CSb3 (P321) / r2SCAN+rVV10 / formation energy 0.01 eV per atom
Zr2(BO4)(PO4) (I-4), (110) surface / r2SCAN / E_surf 0.85 J m⁻²
Cd3CoFeCr7S16 (P63mc) / r2SCAN / formation energy -0.92 eV per atom
1T-HfTe2 (P-3m1) / rev-vdW-DF2 / net magnetization 0.00 μ_B/atom
ThMg2CrC2N2 (P63/mmc), double counting: fixed, bands: r2scan, kelvin: 600 / r2SCAN+DMFT at 600 K with a fixed double counting / magnetic-ion contribution to the states at the poorer edge of the DMFT gap (0 if there is no gap or a wide band sets it) 0.00 %
CrSBr (Pmmn) / r2SCAN+rVV10 / K_0 33 GPa; vs measured: bulk modulus = 17.1 GPa (with a fitted pressure derivative of 12.6, at room temperature, by x-ray diffraction under pressure, on a powder)
NiCoIr2O6 (Pmmm) / r2SCAN+U / V/N 10.5 Å3/atom
scandium(III) telluride (R-3c) / HSE06 / theoretical E_g 1.05 eV